AlGa2N3 (Imm2), ε_biax = +1% in the (001) plane; GGA-PBEsol; calculated VBM–CBM gap 2.4 eV; vs observed: AlGa2N3 (alloy, P63mc): band gap 4.09 eV (film, photoluminescence peak)
Ba3Si6N2O12 (P-3); HSE06@PBE; calculated VBM–CBM gap 6.4 eV; vs observed: optical gap 5.25 eV (powder, Tauc plot with exponent 1/2, diffuse reflectance)
IrCo2PdSi8 (P4/mmm); GGA-PBE; calculated VBM–CBM gap 0.0 eV
B3 AlAs, +2% biaxial strain in (111), no Poisson relaxation; HSE06@PBE; calculated VBM–CBM gap 2.1 eV; vs observed: unstrained AlAs (F-43m): band gap 2.16 eV
GaAlBN3 (Cmcm); HSE06@PBE; calculated VBM–CBM gap 3.6 eV
Ta3CN2 (Cm); GGA-PBEsol; calculated VBM–CBM gap 0.0 eV
Cr3Ir (Pm-3n), under uniaxial strain of +1.6% in the [110] direction, other dimensions fixed; GGA-PBEsol; calculated VBM–CBM gap 0.0 eV; vs observed: unstrained Cr3Ir (Pm-3n): band gap 0 eV (a metal, no gap)
MnFeNi6 (P4/mmm), ε_biax = -0.5% in the (001) plane; GGA-PBEsol; calculated VBM–CBM gap 0.0 eV
ZrWO5 (I4mm); r2SCAN meta-GGA; calculated VBM–CBM gap 1.7 eV
Sr2InNbO6 (Fm-3m); HSE06@PBE; calculated VBM–CBM gap 5.7 eV
MgHg3Ge2Se8 (C2); r2SCAN meta-GGA; calculated VBM–CBM gap 0.8 eV
FePt2Ni (P4/mmm), +3% biaxial strain in (110), no Poisson relaxation; r2SCAN meta-GGA; calculated VBM–CBM gap 0.0 eV
w-BN (P63mc); HSE06@PBE; calculated VBM–CBM gap 6.5 eV; vs observed: BN (phase not stated): band gap 6.4 eV (300 K, indirect)
NiFe (R-3m), ε_biax = +1% in the (0001) plane; GGA-PBE; calculated VBM–CBM gap 0.0 eV
PdAuAgBi (R-3m), 5 GPa; r2SCAN meta-GGA; calculated VBM–CBM gap 0.0 eV
Al4P3As (R3m); HSE06 hybrid DFT; calculated VBM–CBM gap 2.0 eV